{"compound": "Cd1 Fe1 Mo2 O8", "space_group": "I-4", "method": "r2SCAN+U", "energy gain of the FM state over the most stable alternative spin configuration [meV per magnetic atom]": -2}
{"compound": "Na1 Nd2 O6 Ru1", "space_group": "P2_1/c", "method": "r2SCAN", "volume [Å3/atom]": 13, "measured": "volume 12.79 Å³/atom (diffraction)"}
{"compound": "FeSbO4 (iron antimonate)", "space_group": "I4_1md", "system": "transition: Néel", "method": "r2SCAN disordered spins", "mean-field Néel temperature T_N from disordered spin configurations [K]": 446}
{"compound": "ilmenite-type lithium metaarsenate", "method": "r2SCAN+rVV10", "E_f [eV per atom]": -1.8}
{"compound": "Co1 F6 Mn2", "space_group": "P2_1/c", "method": "r2SCAN+U", "net spin moment [Bohr magnetons per atom]": 0.0}
{"compound": "Br4 Cs1 Tl3", "space_group": "R-3m", "method": "r2SCAN+rVV10", "net spin moment [Bohr magnetons per atom]": 0.0}
{"compound": "C1 Cr2 Pr2 Si4", "space_group": "Cmmm", "system": "spin polarization neglected", "method": "PBE", "modulus of rigidity (G) [GPa]": 82, "Young's modulus [GPa]": 202}
{"compound": "Hf2 Sc1 Te2 Ti1", "space_group": "C2/m", "method": "r2SCAN+rVV10", "net spin moment [Bohr magnetons per atom]": 0.0}
{"compound": "Ca1 O4 Ti2", "space_group": "Cmcm", "system": "spin polarization neglected", "method": "r2SCAN+U", "calculated E_g [eV]": 0.0}
{"compound": "CsScI3", "space_group": "P63/mmc", "method": "HSE06", "calculated E_g [eV]": 0.0}
{"compound": "Zr3TaOs3Si2", "space_group": "P-62m", "method": "r2SCAN", "volume [Å3/atom]": 17}
{"compound": "CsSO3F (cesium fluorosulfate)", "space_group": "Ima2", "method": "the Bethe-Salpeter equation (on r2SCAN's bands)", "E_b^BSE (lowest singlet exciton) [eV]": 2.220, "energy offset ΔE of the lowest optically bright exciton from the lowest singlet state [meV]": 1599, "singlet–triplet energy gap ΔE_ST [meV]": 243.9}
{"compound": "Pt2 Sn1 Y1", "space_group": "P6_3/mmc", "method": "r2SCAN", "mass density [g/cm³]": 12.31, "decomposition energy ΔE_d (compound minus competing phases) [meV per atom]": -32, "cohesive energy [eV per atom]": 5.77, "electronic DOS g(E_F) [per eV per atom]": 0.44}
{"compound": "Be3 Mn1 Te4", "space_group": "I-42m", "method": "HSE06", "mass density [g/cm³]": 4.98}
{"compound": "Ni1 O6 Sc2 Ti1", "space_group": "R3", "method": "r2SCAN+U", "E_f [eV per atom]": -3.2}
{"compound": "O6 Pb2 Sn1 Zr1", "space_group": "R3", "method": "r2SCANh", "net spin moment [Bohr magnetons per atom]": 0.0}
{"compound": "Na2SO3 (sodium sulfite)", "space_group": "P-3", "method": "HSE06", "calculated direct band gap [eV]": 6.72}
{"compound": "N3 Na1 Si2", "space_group": "Cmc2_1", "method": "HSE06", "E_f [eV per atom]": -1.1}
{"compound": "Ag1 Sc1 Si1", "space_group": "P-62m", "method": "r2SCAN", "compression modulus [GPa]": 109}
{"compound": "Ce1 Co4 Ga1", "space_group": "P-6m2", "method": "r2SCAN", "calculated E_g [eV]": 0.0}
{"compound": "Sm2Rh2Sn", "space_group": "P4/mbm", "method": "r2SCAN", "remark": "4f moments left out", "net spin moment [Bohr magnetons per atom]": 0.0}
{"compound": "Mn1 Os1 Ru1 Sb1", "space_group": "F-43m", "method": "r2SCAN", "volume [Å3/atom]": 15}
{"compound": "CrF2 (chromium(II) fluoride)", "space_group": "P2_1/c", "method": "r2SCAN", "volume [Å3/atom]": 13, "measured": "volume 12.96 Å³/atom (diffraction)"}
{"compound": "B2 Os5 W1", "space_group": "P-6m2", "method": "r2SCAN", "net spin moment [Bohr magnetons per atom]": 0.0}